DFT results

PBEsol+DMFT predicts that CsCl-type CoSi (Pm-3m) has a largest local d moment surviving at long times in the paramagnet of 0.250 μ_B, a maximum instantaneous local moment of a d shell of 1.313 μ_B and a quasiparticle mass renormalisation of 1.442.
PBEsol predicts that monoclinic YScAg$_4$ (C2/m, monoclinic) (+1% isotropic strain within the (010) plane) has a lowest optical phonon frequency at Γ (imaginary shown as negative) of 77.50 cm-1.
r2SCAN gives ScYO4 (Cm) (remark: without LO-TO splitting) an ω$_{max}$(Γ) of 921 cm-1.
MACE-MPA-0 (machine-learned potential) gives cubic AgPdP (F$\bar{4}$3m, cubic) a formation enthalpy of -0.05 eV/atom.
PBEsol gives Ag6In (C2/m) a DOS near E$_F$ (about ±0.4 eV) of 0.277 states/eV per atom.
MACE-MPA-0 (machine-learned potential) gives monoclinic MgCd$_2$ZnSO$_3$ (Pm, monoclinic) a shear modulus (VRH average) of 25.33 GPa, a modulus of elasticity (Hill average) of 69.02 GPa, a frequency of the highest optical mode at Γ in the computed cell of 475.8 cm-1, a mixing enthalpy with respect to Pm MgCd$_2$ZnO$_4$ and Pm MgCd$_2$ZnS$_4$ of -3.961 meV atom⁻¹, a Poisson's ratio (Voigt–Reuss–Hill average) of 0.362 and a longitudinal sound speed in the polycrystalline material of 4.832 km s⁻¹.
LDA+U gives orthorhombic Ba$_2$CuSe$_3$ (Immm, orthorhombic) a DOS near E$_F$ (about ±0.2 eV) of 0.168 states/eV per atom.
LDA predicts that rhombohedral MgY$_2$HfO$_6$ (R$\bar{3}$, rhombohedral) (remark: doubtful: it includes the strain energy of another functional's geometry) has a formation enthalpy of -3.73 eV/atom.
SOGGA predicts that orthorhombic ZnV$_2$O$_6$ (Amm2, orthorhombic) has a cell volume per atom of 14.8 Å^3/atom. When ZnV2O6 (C2) is measured, the volume is 11.07 Å³/atom (diffraction).
rVV10 gives PbS (P4/nmm) (remark: without LO-TO splitting) an ω$_{max}$(Γ) of 159 cm-1. In the lab, PbS (Fm-3m) shows a highest zone-centre phonon of 65 cm⁻¹ (at 300 K).
MACE-MPA-0 (machine-learned potential) predicts that tetragonal YZn$_2$Ga$_2$ (I4/mmm, tetragonal) (remark: without LO-TO splitting) has an ω$_{max}$(Γ) of 252 cm-1.
r2SCAN predicts that BaCaNb2O6 (Fm-3m) (at 7.5 GPa) has a lowest optical phonon frequency at Γ (imaginary shown as negative) of -126.2 cm-1.
r2SCAN+D4 gives trigonal Ca$_2$SF$_2$ (P$\bar{3}$m1, trigonal) (under +1.5% shear between [0001] and [1$\bar{1}$00]) a calculated band gap of 4.04 eV.
LDA predicts that MgZn7Si4 (P-43m) has a cell volume per atom of 16.3 Å^3/atom.
r2SCAN gives tetragonal MgMoRu$_2$ (P4/mmm, tetragonal) a cell volume per atom of 14.8 Å^3/atom.
HSE06 predicts that rhombohedral KMgZnBO$_3$Br$_2$ (R3, rhombohedral) has a mixing enthalpy with respect to R32 KZn$_2$BO$_3$Br$_2$ and R32 KMg$_2$BO$_3$Br$_2$ of -2.123 meV atom⁻¹.